First-principles data

When TiSi8N12 (Pm, No. 6) is calculated with r²SCAN, the bulk modulus B0 is 236 GPa.
We ran r2SCAN+rVV10 on Y2PtTe2 (P-3m1, No. 164) and found that its bulk modulus B0 is 26 GPa.
When Ba4Fe2Hf2O11 (P4/mmm) is calculated with r²SCAN, the bulk modulus B0 is 139 GPa.
When W5Ni2Rh3Ir6 (Pm, No. 6) is calculated with r²SCAN, the bulk modulus B0 is 335 GPa.
We ran r²SCAN on Ni6SnSb (Pmm2, No. 25) and found that its bulk modulus B0 is 188 GPa.
We ran r²SCAN on Ni2W(CN)8 (I4/mcm, No. 140) and found that its bulk modulus B0 is 37 GPa.
We ran r2SCAN+rVV10 on MoIn31Sn16SbTe15 (P1) and found that its bulk modulus B0 is 39 GPa.
We ran r2SCAN+D4 on PtTe (P-3m1, No. 164) and found that its bulk modulus B0 is 38 GPa.
When Cr23C6-type Co23B6 is calculated with r²SCAN, the bulk modulus B0 is 232 GPa.
When Ir8B8I (C2/m, No. 12) is calculated with r²SCAN, the bulk modulus B0 is 52 GPa.
When Ba2Ga (Pnma, No. 62) is calculated with r2SCAN+rVV10, the bulk modulus B0 is 16 GPa.
When HfMo2O8 (P4/nnc) is calculated with r²SCAN, the bulk modulus B0 is 54 GPa.
We ran r²SCAN on Al12O17 (P63/mmc, No. 194) and found that its bulk modulus B0 is 169 GPa.
We ran r²SCAN on UNi4As2 (P42/mnm) and found that its bulk modulus B0 is 158 GPa.
We ran r2SCAN+rVV10 on MgS (magnesium monosulfide) (F-43m, No. 216) and found that its bulk modulus B0 is 61 GPa. In the lab, MgS (Fm-3m) shows a bulk modulus of 78.9 GPa (powder, high-pressure equation of state).
When Li2MgGeSe4 (Pmn21, No. 31) is calculated with r2SCAN+rVV10, the bulk modulus B0 is 37 GPa.
We ran r²SCAN on spinel CuRh2S4 and found that its bulk modulus B0 is 120 GPa.
When Ti5O2 (C2/c, No. 15) is calculated with r²SCAN, the bulk modulus B0 is 177 GPa.
When BaPd4Ge12 (Im-3, No. 204) is calculated with r²SCAN, the bulk modulus B0 is 95 GPa.
When V17S32 (R3m, No. 160) is calculated with r²SCAN, the bulk modulus B0 is 44 GPa.
We ran r²SCAN on Zr14N19 (Cmcm, No. 63) and found that its bulk modulus B0 is 228 GPa.
We ran r²SCAN on CsEuF4 (Pnma, No. 62) and found that its bulk modulus B0 is 62 GPa.
When CsBa4CuTa2Nb4O20 (Pm, No. 6) is calculated with r²SCAN, the bulk modulus B0 is 73 GPa.
When V3Mo2Re4N8 (P-6m2, No. 187) is calculated with r²SCAN, the bulk modulus B0 is 381 GPa.